Computed values

[r2SCAN+U+rVV10 fit to orders, mean field] CsCo2Cl5 [P31m]: mean-field Néel temperature by the fit to orders = 43 K
[DFT (r2SCAN)] V2NiH6 [Immm]: volume = 6.3 Å³ per atom
[DFT (r2SCAN)] N5SiTh2Y [P4/ncc], gap: G0W0, wavelength: 589, thickness: 500: calculated Kane energy of the transition across the least direct gap = 0.63 eV
[DFT (r2SCAN)] OsO2 [P42/mnm]: bulk modulus = 311 GPa
[DFT (r2SCAN)] o-DyMnO3: volume = 11.2 Å³ per atom [observed: volume 11.38 Å³/atom (diffraction)]
[DFT (r2SCAN)] Cr2H12Li4Mg [C2/m]: density = 1.65 g/cm³, cohesive energy = 2.47 eV/atom
[DFT (r2SCAN)] FeMnRuSb [F-43m]: shear modulus = 77 GPa, Young's modulus = 200 GPa
[r2SCAN+U] Fe8Si3O16 [Pm]: net moment = 0.96 μB per atom
[DFT (r2SCAN)] AsCoSb [P21/c]: energy of formation = -0.21 eV per atom
[DFT (r2SCAN)] AlBr6Fe [R3]: energy of formation = -0.97 eV per atom
[DFT (PBE)] BaClO2Sb [Cmcm]: net moment = 0.00 μB per atom
[r2SCAN+U] CsNiO4P [Pna21]: volume = 16.3 Å³ per atom
[DFT (r2SCAN)] BaF8Y2 [C2/m]: net moment = 0.00 μB per atom
[DFT (r2SCAN)] Ag3O8Rh4 [R-3m]: volume = 13.5 Å³ per atom
[r2SCAN+rVV10] Cu5KS3 [Pmma]: calculated least direct gap = 0.45 eV
[DFT (r2SCAN)] RhBi3 [Pnma]: energy of formation = -0.12 eV per atom
[DD-RSH-CAM with spin-orbit coupling] Li2NaSb [Fm-3m]: calculated band gap = 1.21 eV
[DFT (r2SCAN)] CNTi2 [R-3m]: shear modulus = 208 GPa, Young's modulus = 501 GPa [observed: CNTi2 (alloy, Fm-3m): Young's modulus 430 GPa (sound velocity)]
[G0W0 with spin-orbit coupling] AuO2Sc [R-3m]: calculated band gap = 3.15 eV
[r2SCAN+rVV10] CsFeSe2 [I-4m2]: volume = 28.6 Å³ per atom
[DFT (r2SCAN)] PtSbTm [F-43m]: volume = 23.0 Å³ per atom
[r2SCAN+U] CoIn2MnO6 [P21/c]: energy of formation = -1.76 eV per atom
[optB86b-vdW] Cs3PoSTl [Pmn21]: density = 5.39 g/cm³, energy above competing phases = -4 meV/atom
[r2SCAN+D4] O6P4 [Fd-3m]: calculated least direct gap = 4.56 eV